## KZnAs [P6_3/mmc, No. 194]
PBEsol results
cell volume per atom: 25.9 Å³/atom
measured: volume = 26.43 Å³/atom (diffraction)

## PtSe2 (platinum(IV) selenide), isolated sheet, uniaxial strain εyy = -0.5%, y in-plane and ⊥ shortest lattice vector
HSEsol results
computed minimum direct band gap: 2.209 eV